Simulation summary

We ran r2SCAN on Ta3Mo4Re2Fe (space group P4/mmm, #123) and found that its shear modulus is 126 GPa and its Young's modulus is 324 GPa.
We ran r2SCAN on VRuIr6 (space group Pm-3m, #221) and found that its shear modulus is 234 GPa and its Young's modulus is 574 GPa.
When RbSbS2 (space group C2/c, #15) is calculated with r²SCAN+rVV10, the shear modulus is 6 GPa and the Young's modulus is 16.3 GPa.
When Na2CdSiO4 (space group Pc, #7) is calculated with r2SCAN, the shear modulus is 27 GPa and the Young's modulus is 72 GPa.
When CsRbMgHg2Te4 (space group Ima2) is calculated with r²SCAN+rVV10, the shear modulus is 8 GPa and the Young's modulus is 21 GPa.
We ran r2SCAN on ScTi3Mo3 (space group R-3, #148) and found that its shear modulus is 50 GPa and its Young's modulus is 136 GPa.
We ran r²SCAN+U on TlCuO (space group Cmcm, #63) and found that its shear modulus is 4 GPa and its Young's modulus is 11 GPa.
When sphalerite-type CdSe is calculated with r²SCAN+rVV10, the shear modulus is 14 GPa and the Young's modulus is 40 GPa. As measured, CdSe (F-43m) has a Young's modulus of 53 GPa (film, on GaSb (211)B substrate, nanoindentation). As measured, CdSe (P63mc) has a shear modulus of 15.29 GPa (polycrystal, 295 K, from pulse-echo speeds of sound).
We ran r2SCAN on MnCu7 (space group Fm-3m) and found that its shear modulus is 57 GPa and its Young's modulus is 151 GPa.
When Na2CoF4 (space group Pbam) is calculated with r2SCAN, the shear modulus is 29 GPa and the Young's modulus is 76 GPa.
When Cs2GeCl4 (space group Cmcm) is calculated with r²SCAN+rVV10, the shear modulus is 7 GPa and the Young's modulus is 19 GPa.
When Sc2OS (space group P-3m1) is calculated with r2SCAN, the shear modulus is 61 GPa and the Young's modulus is 153 GPa.
When Cs2HgCl4 (space group P21212) is calculated with r²SCAN+rVV10, the shear modulus is 6 GPa and the Young's modulus is 14 GPa.
When K2GeTe4 (space group Pnma, #62) is calculated with r2SCAN, the shear modulus is 10 GPa and the Young's modulus is 24 GPa.
We ran r²SCAN+rVV10 on AgScTe2 (space group R-3m, #166) and found that its shear modulus is 20 GPa and its Young's modulus is 53 GPa.
We ran r²SCAN+rVV10 on KTaSe2 (space group P63/mmc, #194) and found that its shear modulus is 46 GPa and its Young's modulus is 113 GPa.
We ran r²SCAN+rVV10 on ScMgSb (space group P4/nmm, #129) and found that its shear modulus is 34 GPa and its Young's modulus is 87 GPa.
When Cd2Nb2O7 (space group Fd-3m, #227) is calculated with r2SCAN, the shear modulus is 86 GPa and the Young's modulus is 221 GPa.
When Y2PaCo2 (space group C2/c) is calculated with PBEsol, the shear modulus is 36 GPa and the Young's modulus is 97 GPa.
When RaSiO3 (space group P-1, #2) is calculated with r2SCAN, the shear modulus is 27 GPa and the Young's modulus is 72 GPa.
When CoGa4 (space group R-3m, #166) is calculated with r2SCAN, the shear modulus is 44 GPa and the Young's modulus is 111 GPa.
We ran r2SCAN on β-MoGe2 and found that its shear modulus is 152 GPa and its Young's modulus is 354 GPa.
When Mg2RuO4 (space group Fd-3m, #227) is calculated with r2SCAN, the shear modulus is 58 GPa and the Young's modulus is 155 GPa.
We ran r²SCAN+U on BeTi3B6O16 (space group R3m, #160) and found that its shear modulus is 135 GPa and its Young's modulus is 334 GPa.